DFT results

Formula; Space group; Theory; Result; observed
FePd; Pmma; mBEEF; net magnetic moment 1.74 μB per atom; FePd (alloy, Fm-3m): saturation moment per atom = 1.685 μB (magnetic induction)
Cs2SCl2Br4; I4/mmm; r2SCAN; mean electron effective mass 0.52 electron masses; -